ThCr2Si2-type SrRh2As2: calculated and measured properties

Lattice constant c: calculated: r2SCAN 12.19 Å | measured: 11.431 Å (single crystal, single-crystal X-ray diffraction)
Lattice constant a: calculated: r2SCAN 4.041 Å | measured: 4.112 Å (single crystal, single-crystal X-ray diffraction)